Compound	Symmetry	Method	Calculated band gap [eV]	measured
XeF4	P2_1/c, #14	HSE	4.91	-
HfTi3Zn2	P4mm	r²SCAN	0.00	-
NaNpO2(CO3)	Pmn2_1, #31	HSE	3.98	-
MnUCl6	P-31c, #163	HSE	3.04	-
La4Te3S	R-3m, #166	HSE	0.00	-
InBO2	P4_1, #76	HSE	2.02	-
Ba2NCl	R-3m, #166	HSE	1.89	-
HgCoCl4	P-42c, #112	HSE	3.32	-
Ca5Bi2As2	Cmce, #64	HSE	0.00	-
Ca2ZrO4	Pbam, #55	HSE	5.47	-
perovskite LaZrO2N	-	r²SCAN	2.06	band gap = 2.8 eV
Li2O	Pnma	GW (G₀W₀@r2SCAN)	9.06	Li2O (Fm-3m): band gap = 8.0 eV (single crystal)
RbLiSiAs2	C2/m, #12	HSE	0.60	-
CdH2I5	P1, #1	r2SCAN+rVV10	0.00	-
C17H16Cl2N2	P-1	HSE	3.99	-
Pd5SnTe	P4/mmm, #123	HSE	0.00	-
MgC2S2O6F6	R-3	GW (G₀W₀@r2SCAN)	11.28	-
Li6CdPb	R-3m, #166	r²SCAN	0.00	-
KLiReF6	P-31c, #163	r²SCAN	2.70	-
BaCaTe2	I4_1/amd, #141	HSE	2.31	-
K6Na3AlSb4	P6_3/mmc, #194	HSE	1.42	-
Y2NpN4	Pbam, #55	HSE	2.18	-
HfPt2Zn	I4/mmm, #139	r²SCAN	0.00	-
AgPtInO4	Imma	HSE	1.98	-